ordered MgSn₀.₅Ge₀.₅Se₃ (space group R3) / rMS-RPBEl / heat of formation -0.5 eV/atom
MgCdO2 (space group C2/c) / PBEsol / heat of formation -1.7 eV/atom
ordered Cd₀.₄Zn₀.₆Se (space group R3m) / r2SCAN / ρ 5.400 g/cm³ / mean distance to the closest neighbouring atom 2.503 Å / a-axis lattice constant 4.121 Å / unit-cell edge length c 51.17 Å / average distance from the Se site to its 4 nearest neighbors 2.538 Å
SnGe (space group P63mc), -0.5% uniaxial strain along [0001] / GFN1-xTB (tight binding) / cell volume per atom 28 Å^3/atom
ordered RaZn₂As₀.₅P₁.₅ (space group Amm2) / HISS / calculated minimum direct energy gap 1.281 eV
AgMgRhH₆ (space group F-43m) / MACE-MPA-0 (machine-learned potential) / min. optical phonon freq. at Γ (imag. as negative) -421.1 cm^-1
orthorhombic GeS (space group Pnma), +4.5% shear strain between [010] and [100] / DD-RSH-CAM / calculated minimum direct energy gap 1.762 eV; vs experiment: unstrained GeS (Pnma): smallest direct gap = 1.59 eV (single crystal, 295 K, photoreflectance)
ScYO2 (space group R-3m), on the lattice of LaYO2 / PBEsol / mean distance to the closest neighbouring atom 2.284 Å / average distance from the Sc site to its 6 nearest neighbors 2.412 Å
MgRhPtAu (space group Pmmm) / r2SCAN / electronic DOS in a window of about ±0.2 eV centered on the Fermi energy 0.925 states/eV per atom / mean Fermi velocity ⟨vF⟩ 3.853 10⁵ m/s
BaAu2P4 (space group Fddd), -1% biaxial strain in the (010) plane / evGW0@r²SCAN / calculated minimum direct energy gap 1.254 eV
Ru₂AgCu₅ (space group P4/mmm) / HISS+SOC / electronic DOS in a window of about ±0.2 eV centered on the Fermi energy 0.268 states/eV per atom
LaRh (space group P2₁/m) / r²SCAN+SOC / cell volume per atom 24 Å^3/atom